{"compound": "HfNbCSi", "space_group": "R3m", "method": "PBE", "average volume per atom [Å3/atom]": 15}
{"compound": "WSiC2", "space_group": "No. 156", "method": "PBE", "enthalpy of formation [eV/atom]": 0.2}
{"compound": "Sb2Te3", "system": "isolated sheet, uniaxial strain ε_xx = -1.6%, x ∥ shortest lattice vector", "method": "PBEsol", "strain energy [meV atom⁻¹]": 1.697, "2D uniaxial stress σ (positive in tension) [N/m]": -0.987}
{"compound": "Mo2S2SeTe", "space_group": "No. 156", "system": "-0.5% (0001) biaxial strain", "method": "PBE0", "calculated E_g^dir [eV]": 2.349}
{"compound": "In2PO5", "space_group": "P-1", "system": "-1% biaxial strain in the (001) plane", "method": "PBEsol", "lattice constant a [angstrom]": 5.203, "lattice parameter b [angstrom]": 6.310, "c [angstrom]": 6.851, "density ρ [g/cc]": 5.708, "mean nearest-neighbor separation [angstrom]": 1.768, "d_min(O–first shell) [angstrom]": 1.533, "experiment": "In2PO5 (P-1): a = 5.22, b = 6.322, c = 6.789 Å (crystal structure determination, on the paper's own axes)"}
{"compound": "InGaN2", "space_group": "P3m1", "system": "-2.4% biaxial strain in the (0001) plane", "method": "PBEsol", "lattice constant a [angstrom]": 3.274, "c [angstrom]": 11.16, "density ρ [g/cc]": 6.816, "mean nearest-neighbor separation [angstrom]": 1.995, "d_min(Ga–first shell) [angstrom]": 1.913, "largest Ga–ligand distance in the first coordination shell [angstrom]": 1.990}
{"compound": "HfTi5C3N3", "space_group": "Cm", "system": "+2.4% biaxial strain in the (100) plane", "method": "PET-MAD-S 1.6 (machine-learned potential)", "average volume per atom [Å3/atom]": 11}
{"compound": "TlAlH4 (thallium aluminum hydride)", "space_group": "No. 15", "method": "PBE", "conduction-band effective mass [m_e]": 0.47}
{"compound": "Cu-Pt compound CuPt", "space_group": "No. 123", "method": "PBE", "density of states within about 0.2 eV of the Fermi energy [states/eV per atom]": 0.917}
{"compound": "HgZnS2 (mercury zinc sulfide)", "space_group": "No. 187", "method": "r2SCAN", "calculated E_g^dir [eV]": 0.273}
{"compound": "Ti-Al compound TiAl2", "space_group": "No. 164", "method": "EAM (force field)", "average volume per atom [Å3/atom]": 17, "experiment": "TiAl2 (Cmmm): volume = 16.09 Å³/atom (diffraction)"}
{"compound": "Hf-Fe compound HfFe2", "space_group": "No. 227", "method": "r2SCAN", "enthalpy of formation [eV/atom]": -0.3}
{"compound": "NbTi3O8 (niobium titanium oxide)", "space_group": "No. 25", "system": "+1.5% (100) biaxial strain", "method": "r2SCAN", "lattice constant a [angstrom]": 3.817, "lattice parameter b [angstrom]": 6.167, "c [angstrom]": 9.081, "density ρ [g/cc]": 2.832, "mean nearest-neighbor separation [angstrom]": 1.884, "d_min(O–first shell) [angstrom]": 1.811}
{"compound": "ZnSnF6", "space_group": "Pm", "system": "-4.5% biaxial strain in the (100) plane", "method": "PBE", "calculated band gap [eV]": 1.9}
{"compound": "VAlO3 (vanadium aluminum oxide)", "space_group": "No. 148", "system": "(0001) plane strained biaxially by -4.5%, remaining dimensions unchanged", "method": "optB86b-vdW", "density of states within about 0.2 eV of the Fermi energy [states/eV per atom]": 0.339, "spin polarisation of the electronic states near the Fermi level [%]": -90.44, "maximum local spin moment [Bohr magnetons]": 0.866}
{"compound": "PtTe (platinum telluride)", "space_group": "No. 194", "system": "at p = 1 GPa", "method": "PBE", "density of states within about 0.2 eV of the Fermi energy [states/eV per atom]": 0.532, "⟨v_F⟩ [10⁵ m/s]": 6.806}